Simulation summary

2H-stannic sulfide in P-3m1, Rh_{Sn}, 1 in every 9 substituted by r²SCAN+D3(BJ) => lattice constant a 3.657 Å, lattice constant c 5.718 Å, mean distance from the doped site to its 6 nearest neighbours 2.388 Å, change in volume per atom -4.048 %
SrPdAgGe2 in I-4m2, In_{Pd}, 1 in every 5 substituted by optB86b-vdW (remark: doubtful: it includes the strain energy of another functional's geometry) => substitution energy 0.62 eV
SrCa2In2As4 in C2/m by HSE06 => formation energy -0.92 eV per atom
CaMg3Cu3 in P63/m, (0001) surface, 10.6 Å film by SevenNet-0 (machine-learned potential) => surface energy 0.60 J/m²
Sc3CoIn3Ge2 in P31m, Al_{Ge}, 1 in every 6 substituted by r2SCAN => density of states within about 0.4 eV of the Fermi level 0.367 states/eV per atom
Pt5Al(10-10) slab in P-62m, film thickness 12.4 Å by WC => density of states within about 0.2 eV of the Fermi level 1.059 states/eV per atom
Si5C2Sn3 in Cm, Sn_{Si}^× (next to 3 Si and 1 Sn), supercell of 30 atoms by PBEsol => density of states within about 0.4 eV of the Fermi level 0.204 states/eV per atom
La4Sn3 in I-43d by r2SCAN => lattice constant a 9.846 Å
MgCd2Se3 in P-3m1, (10-10) surface, 10.3 Å film by HSE06 => ionization potential 5.37 eV
V5Ru2(001) slab in C2/m, film thickness 13.1 Å by r²SCAN+SOC => work function 3.81 eV
SrCu12 in C2/m, V_{Cu}^× (12-fold site), 26-atom supercell, Cu-rich conditions by HSE06 (remark: doubtful: it includes the strain energy of another functional's geometry) => formation energy 0.77 eV
NiCu(100) slab in Pnma, film thickness 10.5 Å by PBEsol (remark: doubtful) => spin polarisation near the Fermi level -46.87 %
Ag3Ga2 in R-3 by PBEsol (remark: doubtful) => density of states within about 0.4 eV of the Fermi level 0.253 states/eV per atom
Pd3Cu13 in Amm2, Pd_{Cu}^× (site 3 of 7), 32-atom supercell, Pd-rich conditions by HSE06 (remark: doubtful: it includes the strain energy of another functional's geometry) => formation energy -0.28 eV
Cs2MnBr6(110) slab in Fm-3m, film thickness 11.2 Å by HSE06 => electron affinity 5.82 eV
L12 MgPt3 by OFR2 => volume 15.0 Å³ per atom [observed: MgPt3 (P4/mmm): volume 14.00 Å³/atom (diffraction)]
Sc4Zn3Si in R-3m by GAM => density of states within about 0.2 eV of the Fermi level 0.657 states/eV per atom
alpha-Bi2SeO5 in Aem2, V_{Se}^×, 32-atom cell, μi = μi(pure element) by rev-vdW-DF2 => formation energy 6.26 eV
Ba2CoPtO6 in Fm-3m by r2SCAN (remark: not the ground state) => density of states within about 0.4 eV of the Fermi level 0.507 states/eV per atom, spin polarisation near the Fermi level -91.21 %, largest spin moment on one atom 2.955 μB
Fe2PtPdNi2 in P4/mmm by r2SCAN => volume 12.7 Å³ per atom
PtPdZn4, (100) film, about 8 Å thick (on the ordered crystal's own axes), with Cd for the outermost Zn by PBEsol => density of states within about 0.2 eV of the Fermi level 0.345 states/eV per atom
Mg8N4HF3 in R-3m by r2SCAN => mean electron effective mass 1.34 electron masses
TaZrS4 in P2/m, V_{Zr}^×, 24-atom cell, μi = μi(pure element) by r²SCAN+D3(BJ) => formation energy 5.04 eV
Sn2Ge3Se2Te3 in R3m by r²SCAN+SOC => computed gap between filled and empty levels 0.172 eV
KInO2(11-20) slab in P6_3/mmc, film thickness 5.0 Å by HISS => computed band gap 3.84 eV
L12 AuCu3 by MS1 => density of states within about 0.4 eV of the Fermi level 0.292 states/eV per atom
Fe6PtPdNi4 in P4mm, Ag_{Ni} (site 1 of 4), dopant: Ag, 25% by r2SCAN => density of states within about 0.4 eV of the Fermi level 0.698 states/eV per atom, spin polarisation near the Fermi level -59.14 %, net spin moment of the cell 20.78 μB, largest spin moment on one atom 3.114 μB
SnPbGe4Si10 in Amm2 by PBEsol => bulk modulus 77 GPa
Hf4BN2 in Cmcm, O_{N}, 1 in every 12 substituted by r2SCAN => substitution energy -1.32 eV
L12 Au3Cu, Hg_{Au}, dopant: Hg, 8.33% by WC => density of states within about 0.4 eV of the Fermi level 0.289 states/eV per atom
MnO2 in Fd-3m by HSE06 (remark: not the ground state) => lattice constant a 8.029 Å, density 4.462 g/cm³, mean distance to the nearest neighbour 1.894 Å, shortest distance between two atoms 1.894 Å [observed: a = 8.029 Å (spinel (λ)); MnO2 (pyrolusite, P42/mnm): density 5.03 g/cm³ (298 K)]
Rb2LiCrBr6 in P-3m1 by r2SCAN => volume 30.4 Å³ per atom